Within PBE0@PBE, Pb<sub>2</sub>BiTaO<sub>6</sub> (space group Pmm2) is found to have a calculated E<sub>g</sub> (direct) of 3.325 eV.
LaPdRuSn2 (space group I-4m2) was studied in PBE, where its a equals 4.459 Å, its length of lattice vector c equals 11.47 Å, its crystallographic density D<sub>x</sub> equals 8.499 g/cm3, its nearest-neighbor distance averaged over all atoms equals 2.806 Å, its shortest bond length from La to its first coordination sphere equals 3.474 Å and its distance from La to its farthest first-shell neighbor equals 3.633 Å.
Within PBEsol, HgTe (space group I-4m2) is found to have a crystallographic density D<sub>x</sub> of 10.22 g/cm3. In the lab, HgTe (sphalerite, F-43m) shows a density of 8.0855 g/cm³ (298 K, X-ray density).
Within PBEsol, In<sub>5</sub>Sb<sub>4</sub>As (space group R3m) (-3% uniaxial strain along [0001]) is found to have an a of 4.588 Å, a length of lattice vector c of 54.06 Å, a crystallographic density D<sub>x</sub> of 5.741 g/cm3, a nearest-neighbor distance averaged over all atoms of 2.747 Å, a shortest bond length from As to its first coordination sphere of 2.617 Å and a distance from As to its farthest first-shell neighbor of 2.730 Å.
In<sub>2</sub>SeS (space group P-3m1) (-4.5% biaxial strain in the (0001) plane) was studied in GW (G₀W₀@PBE), where its calculated energy band gap equals 2.04 eV.
Within r²SCAN+D3(BJ)-ATM, ZrSn<sub>3</sub>S<sub>8</sub> (space group R-3m) (-0.8% uniaxial strain along [0001]) is found to have an electron band mass of 0.43 m_0.
Within PET-OMAD-S (machine-learned potential), WC-type NbN (space group P-6m2) (remark: without LO-TO splitting) is found to have a highest phonon wavenumber at q = 0 (without LO–TO splitting) of 540 cm⁻¹.
SrSnTi<sub>2</sub>O<sub>6</sub> (space group P4/mmm) (on the lattice of SrSnZr2O6) was studied in r²SCAN+rVV10, where its calculated E<sub>g</sub> (direct) equals 1.907 eV.
Cr2HfCN2 (space group I4/mmm) (+4.5% shear strain between [110] and [001]) was studied in PBE (remark: not the ground state), where its total magnetic moment per atom equals 0.86 μB per atom.
Within HSE06, Hf2ZrSnO8 (space group Pm) is found to have a calculated E<sub>g</sub> (direct) of 4.676 eV.
Within rigid-ion Morse (force field), MgFe<sub>2</sub>O<sub>4</sub> (space group Cmcm) is found to have a V/N of 9.3 A^3/atom. Experimentally, MgFe2O4 (P4122) has a volume of 9.98 Å³/atom (diffraction).
Within HSE06@PBE, GaAl<sub>3</sub>B<sub>4</sub>N<sub>8</sub> (space group Pmm2) is found to have a calculated energy band gap of 3.71 eV.